Task: estimate the DD-r²SCANH result for monoclinic O4SnSr2 (P21/m) (lattice fixed to that of Sr2GeO4).
Answer: calculated lowest direct band-gap energy E_dir 5.941 eV
In the lab, unstrained O4SnSr2 (Cmce) shows an optical gap of 4.6 eV (roughly, at an unstated temperature, by optical absorption).

Task: estimate the hybrid DFT (HSE06) result for wurtzite CdSe (-0.75% [11-20] uniaxial strain).
Answer: calculated lowest direct band-gap energy E_dir 1.547 eV
In the lab, unstrained CdSe (hexagonal, P63mc) shows a band gap of 1.8 eV.